* bronze-phase TiO2: the study of doping limits (r2SCAN, against HSE06's band edges) p-type Fermi level limit above Ev 1.77 eV, EC − EF at the n-type doping limit -0.58 eV
* RbCaCl3 [Pnma], (010) surface plane, another termination: r2SCAN+rVV10 surface energy σ 0.45 J m⁻²
* Cs3AsS4 [Pnma], (210) surface plane: r2SCAN+rVV10 surface energy σ 0.31 J m⁻²
* B37N35 [Cm]: DFT-r2SCAN mass density 2.23 g/cc, cohesive energy Ec 6.79 eV atom⁻¹
* ThVB2 [Pnma]: DFT-r2SCAN magnetic moment 0.00 μB per atom
* In17RuMo2SbO36 [P1]: DFT-r2SCAN ΔEf -1.79 eV atom⁻¹
* CsRbSc2O4 [P4/nmm]: r2SCAN+rVV10 G 28 GPa, E 73 GPa
* ZrSn2 [P6222]: harmonic phonons in HSE06 (as a correction to r2SCAN's) lowest zone-center optical phonon frequency (HSE06, imaginary shown as negative) 65 1/cm, HSE06 hybrid-functional frequency of the top Gamma-point mode excluding the LO shift 196 1/cm, minimum phonon frequency over cell-doubling q-points from HSE06 (negative values denote imaginary frequencies) 40 1/cm, HSE06 imaginary soft-mode frequency (most negative value, 0 if none) 0 1/cm, highest HSE06 phonon frequency 211 1/cm, average vibrational frequency calculated with the HSE06 hybrid functional 130 1/cm
* ZnGeS2 [P-3m1]: r2SCAN+rVV10 G 21 GPa, E 52 GPa
* CuPd2Te2 [C2], (001) surface plane: DFT-r2SCAN E_vac − EF 4.78 eV
* Ba2CaH6 [Pnma]: r2SCAN+rVV10 atomic volume 15.7 A^3/atom
* ZrAlSi [Cmcm], (021) surface plane: DFT-r2SCAN surface energy σ 1.53 J m⁻²
* Sc5Zr2B13 [Pm], (001) surface: DFT-r2SCAN surface energy σ 2.48 J m⁻²
* TlI-type AgCl: rev-vdW-DF2 atomic volume 20.2 A^3/atom [lab value: AgCl (Fm-3m): volume 21.33 Å³/atom (diffraction)]
* Zr2Ni3Pd6Sn [P6_3/mmc]: DFT-r2SCAN magnetic moment 0.00 μB per atom
* LiAgRe2O8 [I-4]: DFT-r2SCAN atomic volume 13.3 A^3/atom
* IrPtZn2 [P4/mmm]: DFT-r2SCAN computed VBM–CBM gap 0.00 eV
* Chevrel-phase LaMo6Se8: DFT-r2SCAN G 34 GPa, E 89 GPa
* Zr5Ge2Si [I4/mcm]: DFT-r2SCAN magnetic moment 0.00 μB per atom
* MgSnTaS6 [P312]: DFT-r2SCAN ΔEf -0.77 eV atom⁻¹
* Cu3VO4 [I-42m], (112) surface plane: r2SCAN+rVV10 surface energy σ 0.64 J m⁻²
* Ba2ZnTeO6 [R-3m]: r2SCAN+rVV10 ΔEf -2.30 eV atom⁻¹
* Nd12ScMg45 [R3m]: DFT-r2SCAN ΔEf -0.09 eV atom⁻¹
* SiTe2 [P6_3mc]: r2SCAN+rVV10 computed VBM–CBM gap 0.00 eV